Calculated properties

Ti (titanium) [Im-3m, No. 229]
functional: optB86b-vdW
volume: 17 Å³ per atom
observed: volume 17.68 Å³/atom (298 K, diffraction)

zinc-blende boron nitride
functional: r2SCAN meta-GGA
volume: 6 Å³ per atom
observed: volume 5.91 Å³/atom (diffraction)

CdTiO3 (cadmium titanate) [R3c, No. 161]
functional: PBE+U
volume: 12 Å³ per atom
observed: CdTiO3 (Pna21): volume 11.03 Å³/atom (diffraction)

2H-aluminum phosphide
functional: DFT-LDA
volume: 20 Å³ per atom

beta-tin selenide
functional: DFT-LDA
volume: 25 Å³ per atom
observed: SnSe (Fm-3m): volume 27.27 Å³/atom (diffraction)

ordered Cd0.5Zn0.5Se [R3m, No. 160]
functional: GGA-PBEsol
volume: 25 Å³ per atom

HfSi4C5 [P3m1]
functional: GFN1-xTB (tight binding)
volume: 12 Å³ per atom

Cu3Se2 [P-421m], +1.5% biaxial strain in the (001) plane
functional: PET-OMat-S (machine-learned potential)
volume: 18 Å³ per atom
observed: unstrained Cu3Se2 (P-421m): volume 17.56 Å³/atom (diffraction)

ordered Sc0.5In0.5N [R-3m, No. 166], +1% biaxial strain in the (0001) plane
functional: GGA-PBE
volume: 13 Å³ per atom

copper zinc gallium sulfide CuZn2GaS4 [I-42m, No. 121], -0.75% uniaxial strain along [001]
functional: GGA-PBEsol
volume: 19 Å³ per atom
observed: unstrained CuZn2GaS4 (I-42m): volume 19.03 Å³/atom (299 K, diffraction)

Ag (silver) [Fm-3m, No. 225]
functional: r2SCAN+SOC
volume: 17 Å³ per atom
observed: volume 17.06 Å³/atom (diffraction)

Mo6PbS8 Chevrel phase
functional: SevenNet-0 (machine-learned potential)
volume: 19 Å³ per atom
observed: volume 18.63 Å³/atom (diffraction)

NaCl-type cadmium sulfide
functional: PBE+D3(BJ)
volume: 20 Å³ per atom
observed: CdS (F-43m): volume 24.81 Å³/atom (diffraction)

NbVW2Ge4Si4 [Pmmm, No. 47]
functional: PET-OMat-S (machine-learned potential)
volume: 15 Å³ per atom

In2SeS [P-6m2]
functional: PET-OMat-S+D3(BJ) (machine-learned potential)
volume: 28 Å³ per atom

Pt5NiGe3Si [Amm2], -3% uniaxial strain along [100]
functional: MACE-MPA-0 (machine-learned potential)
volume: 16 Å³ per atom

Ti3Nb2VN6 [Amm2]
functional: GGA-PBE
volume: 10 Å³ per atom

Mg3Sb2 (magnesium antimonide) [Pn-3m, No. 224]
functional: GGA-PBE
volume: 30 Å³ per atom
observed: Mg3Sb2 (P-3m1): volume 26.18 Å³/atom (diffraction)

24R-silicon carbide
functional: GGA-PBEsol
volume: 10 Å³ per atom
observed: volume 10.37 Å³/atom (24-layer polytype, diffraction)

PbTe [Fm-3m], at 4 GPa
functional: GGA-PBE
volume: 32 Å³ per atom
observed: PbTe (Fm-3m) at ambient pressure: volume 33.73 Å³/atom (diffraction)

AuCuSn2 [P-3m1], -1.6% biaxial strain in the (0001) plane
functional: PET-MAD-S 1.6 (machine-learned potential)
volume: 20 Å³ per atom

MgZn [P63/mmc], +1% biaxial strain in the (0001) plane
functional: GGA-PBEsol
volume: 18 Å³ per atom

LiBaLaTeO6 [F-43m, No. 216]
functional: r2SCAN meta-GGA
volume: 13 Å³ per atom

CuAsF4 [Cmmm], at 3 GPa
functional: CHGNet 0.3.0 (machine-learned potential)
volume: 13 Å³ per atom